* CrB-type ScSi (Cmcm): DFT-PBE formation energy -0.84 eV atom⁻¹
* Ag1 Rb2 S4 V1 (Fddd), on the r2SCAN+rVV10 structure: PBE0 calculated E_g (direct) 3.21 eV
* monoclinic HfO2 (P21/c), on the r2SCAN structure: evGW0 calculated E_g (direct) 6.52 eV [experiment: smallest direct gap = 5.61 eV (monoclinic, powder, 300 K, diffuse reflectance)]
* Mn7 O12 Si1 (I41/acd): PBE+U formation energy -2.17 eV atom⁻¹ [experiment: formation enthalpy = -4260 kJ/mol (braunite, 298.15 K)]
* titanite-type CaSi2O5 (C2/c): HSE06+D3 length of lattice vector a 6.293 Å, cell length b 8.334 Å, lattice constant c 6.516 Å, lattice parameter β 113.22 deg [experiment: a = 6.342 Å (single crystal, single-crystal X-ray diffraction at room pressure, on the paper's own axes)]
* cubic perovskite KMnF3: AM05 modulus of elasticity in shear (isotropic) 27.7 GPa, isotropic Young's modulus 72.7 GPa, aggregate Poisson's ratio 0.311, single-crystal elastic constant C11 110 GPa, single-crystal elastic constant C12 41.1 GPa, single-crystal elastic constant C13 41.1 GPa [experiment: shear modulus = 32.5 GPa (VRH average of elastic constants of Aleksandrov et al.), Poisson's ratio = 0.294 (cubic perovskite, 298 K, Hill average of single-crystal elastic constants, ultrasonic pulse), C11 = 115.3 GPa (perovskite, 293 K, sound velocity), C12 = 40.5 GPa (perovskite, single crystal, 298 K, Brillouin light scattering)]
* marcasite-type RuSb2: LAK formation energy -0.25 eV atom⁻¹ [experiment: formation enthalpy = -50.4 kJ/mol (give or take 0.016, by direct synthesis calorimetry)]
* B3 Cd4 Gd1 O10 (Cm): DFT-r2SCAN crystal cohesive energy 5.27 eV atom⁻¹